First-principles data

Task: estimate the G0W0@r²SCAN result for moganite (silica) in No. 15 (start: r²SCAN).
Answer: minimum direct gap from r²SCAN-based G₀W₀ 9.93 eV and ΔEg (direct minus fundamental, G0W0 from r²SCAN) 0.19 eV
As measured, SiO2 (P42/mnm) has an optical gap of 8.75 eV (single crystal, 290 K, optical absorption threshold).

Task: estimate the G0W0@r²SCAN result for GaAl3N4 in Pm (start: r²SCAN).
Answer: minimum direct gap from r²SCAN-based G₀W₀ 5.56 eV and ΔEg (direct minus fundamental, G0W0 from r²SCAN) 0.00 eV
When GaAl3N4 (alloy, P63mc) is measured, the band gap is 5.2 eV (film, doped, 295 K, photoluminescence).

Q: What does G0W0@r²SCAN give for PrAsO3 in P21/c (start: r²SCAN) (remark: 4f levels left out)?
A: The minimum direct gap from r²SCAN-based G₀W₀ is 5.78 eV and the ΔEg (direct minus fundamental, G0W0 from r²SCAN) is 0.06 eV.

Q: What does G0W0@r²SCAN give for InAlP2 in No. 115 (start: r²SCAN)?
A: The minimum direct gap from r²SCAN-based G₀W₀ is 2.66 eV and the ΔEg (direct minus fundamental, G0W0 from r²SCAN) is 0.20 eV.
As measured, Al0.5In0.5P (alloy, F-43m) has a smallest direct gap of 2.61 eV (film, 6e+17 carriers per cm³, p-type cladding layer in laser structure, photoreflectance).

Task: estimate the G0W0@r²SCAN result for Cs2NaSmF6 in Fm-3m (remark: 4f levels left out).
Answer: minimum direct gap from r²SCAN-based G₀W₀ 11.19 eV and ΔEg (direct minus fundamental, G0W0 from r²SCAN) 0.00 eV

Task: estimate the G0W0@r²SCAN result for Cs3ZnBr5 in No. 140 (start: r²SCAN).
Answer: minimum direct gap from r²SCAN-based G₀W₀ 6.64 eV and ΔEg (direct minus fundamental, G0W0 from r²SCAN) 0.00 eV

Task: estimate the G0W0@r²SCAN result for Ba3SeO6 in No. 148 (start: r²SCAN).
Answer: minimum direct gap from r²SCAN-based G₀W₀ 5.27 eV and ΔEg (direct minus fundamental, G0W0 from r²SCAN) 0.00 eV

Q: What does G0W0@r²SCAN give for Rb2PtC2 in P-3m1 (start: r²SCAN)?
A: The minimum direct gap from r²SCAN-based G₀W₀ is 2.14 eV and the ΔEg (direct minus fundamental, G0W0 from r²SCAN) is 0.00 eV.